First-principles data

At the G0W0@r²SCAN, plus r²SCAN's shift by spin-orbit coupling level, tetragonal thallium monosulfide (I4/mcm, no. 140) (structure from r2SCAN with the rVV10 vdW correction) shows a theoretical band gap of 1.32 eV. As measured, it has a band gap of 0.94 eV (thermal gap from electrical transport).
According to r²SCAN0, spinel tricobalt tetrasulfide has an average volume per atom of 15.7 Å³/atom. In the lab, Co3S4 (Fd-3m) shows a volume of 14.91 Å³/atom (diffraction).
According to HSE06, corrected for spin-orbit coupling, Hf1 Pt1 Sn1 (F-43m, no. 216) has a theoretical direct band gap of 2.50 eV.
According to OFR2, wurtzite copper hydride has a theoretical direct band gap of 1.55 eV.
According to PET-OMATPES (a learned potential that was trained on r²SCAN), at its own relaxed structure and not DFT's, zvyagintsevite (Pd₃Pb) has an average volume per atom of 16.9 Å³/atom. As measured, it has a volume of 16.16 Å³/atom (diffraction).
According to HSE06+D3, BaEr₂CuO₅ (Er211) (Pnma, no. 62) (remark: 4f levels left out) has a theoretical band gap of 3.80 eV.
According to HSE06+D3, tetragonal cerium dicarbide (I4/mmm, no. 139) has a heat of formation of -0.25 eV/atom. In the lab, it shows a formation enthalpy of -0.335 eV/atom (tetragonal, 298 K).
At the AM05 level, CaMg2Bi2 (P-3m1) shows a heat of formation of -0.53 eV/atom.
According to vdW-DF3-opt2, alpha-iron tetraphosphide has a heat of formation of -0.44 eV/atom.
At the optB86b-vdW level, cubic BAs (F-43m) shows a transverse optical phonon frequency at the Γ point of 681 cm^-1. Measurements on it find a zone-centre TO phonon of 695 cm⁻¹ (zinc blende, Raman scattering).
According to HSE06+D3, crocoite (lead chromate) (remark: D3 may have made this false) has an aggregate shear modulus of 22.2 GPa, an aggregate Young's modulus of 57.7 GPa, an orientation-averaged Poisson's ratio of 0.298, an elastic stiffness c11 of 104 GPa, an elastic stiffness c12 of 17.8 GPa and an elastic stiffness c13 of 30.6 GPa.
At the DD-r²SCANH level, O5 S2 Sm2 Ti2 (I4/mmm, no. 139) (at the r²SCAN equilibrium geometry) (remark: 4f levels left out) shows a theoretical band gap of 2.27 eV. Experimentally, it has a band gap of 2.0 eV.
At the HSEsol level, Nd10 O1 Se14 (I4₁/acd, no. 142) shows a heat of formation of -2.29 eV/atom.
According to AM05, Bi1 Er1 Pd1 (F-43m, no. 216) has a heat of formation of -0.94 eV/atom.
At the vdW-DF3-opt2 level, cubic zinc telluride shows an aggregate shear modulus of 22.5 GPa, an aggregate Young's modulus of 58.1 GPa, an orientation-averaged Poisson's ratio of 0.292, an elastic stiffness c11 of 65.8 GPa, an elastic stiffness c12 of 37.0 GPa and an elastic stiffness c13 of 37.0 GPa. In experiments on it, the shear modulus is 23.5 GPa, the Young's modulus is 61.3 GPa (bulk sample, nanoindentation), the Poisson's ratio is 0.3, the C11 is 72.2 GPa (cubic) and the C12 is 40.78 GPa (cubic, single crystal, 298 K).
According to MS2, rock-salt thorium mononitride (Fm-3m, no. 225) has an average volume per atom of 16.9 Å³/atom. As measured, ThN (Fm-3m) has a volume of 17.07 Å³/atom (diffraction).
According to LDA, CsCl-type ruthenium aluminide has an average volume per atom of 12.9 Å³/atom. In the lab, RuAl (Pm-3m) shows a volume of 13.39 Å³/atom (diffraction).
According to RPBE, Na1 O4 V2 (C2/c, no. 15) has a heat of formation of -2.11 eV/atom.
According to r²SCAN0, KInSe2 (C2/c) has a theoretical band gap of 3.51 eV. Experimentally, KInSe2 (C2/c) has a band gap of 2.71 eV (film, UV/visible spectroscopy).
According to revTPSS, thiospinel manganese thiochromite has a heat of formation of -0.74 eV/atom.
At the r²SCANh level, BaV2O5(SeO3) (Pnma) shows a unit-cell edge length a of 14.042 Å, a cell parameter along the b axis of 5.348 Å and a lattice constant c of 9.005 Å. Experiment gives it a = 13.929, b = 5.379, c = 8.985 Å (296 K, diffraction, on the paper's own axes).
According to r²SCANh, CdI2-type GeI2 (P-3m1) (on the r2SCAN+rVV10 structure) has a theoretical direct band gap of 2.71 eV. Experimentally, it has a band gap of 2.59 eV (optical measurement).
According to r²SCAN+D4, pyrite-type PtSb2 (Pa-3) has an aggregate shear modulus of 72.3 GPa, an aggregate Young's modulus of 181 GPa, an orientation-averaged Poisson's ratio of 0.252, an elastic stiffness c11 of 252 GPa, an elastic stiffness c12 of 56.8 GPa and an elastic stiffness c13 of 56.8 GPa. Experiment gives it a C11 of 260 GPa (pyrite, single crystal, 298 K, ultrasonic pulse-echo) and a C12 of 68 GPa (pyrite, single crystal, 298 K, ultrasonic pulse-echo).
According to PET-OMat (a learned potential that was trained on PBE), at its own relaxed structure and not DFT's, B11 TiAu (P4/nmm, no. 129) has a heat of formation of -0.45 eV/atom.